First-principles data

Lu$_{2}$Ni$_{3}$B$_{6}$ (space group Cmmm) by DFT-PBE → cell parameter a 7.624 Å, lattice parameter b 8.565 Å, c-axis length 3.424 Å [measured: a = 7.63, b = 8.625, c = 3.439 Å (diffraction, on the paper's own axes)]
Hf$_{3}$TaSi$_{8}$ (space group C222) by DFT-PBE → enthalpy of formation -0.5 eV/atom